α-ScO(OH) (Pnma): theory against experiment

Bulk modulus. Calculations give 107 GPa with r²SCAN, 95.13 GPa with SevenNet-0 (machine-learned potential), 113 GPa with r²SCAN+rVV10 and 98.39 GPa with PBE. Experiment gives 101 GPa (powder, in situ X-ray diffraction to 4.12 GPa).